1. CoSn2 (cobalt distannide) (I4/mcm), uniaxial strain ε = -3% along [110]: r2SCAN (remark: without LO-TO splitting) highest Γ-point phonon frequency 230 cm⁻¹
2. GaIn3S6 (R3): PBEsol (remark: without LO-TO splitting) highest Γ-point phonon frequency 341 cm⁻¹
3. TaNO (I41md), -0.75% biaxial strain in the (001) plane: r2SCAN (remark: without LO-TO splitting) highest Γ-point phonon frequency 791 cm⁻¹ [expt.: unstrained TaNO (P21/c): highest zone-centre phonon = 835 cm⁻¹ (powder, Raman at ambient conditions)]
4. Au2Ti (I4/mmm), uniaxial strain ε = +2.4% along [100]: HSE06 (remark: without LO-TO splitting) highest Γ-point phonon frequency 220 cm⁻¹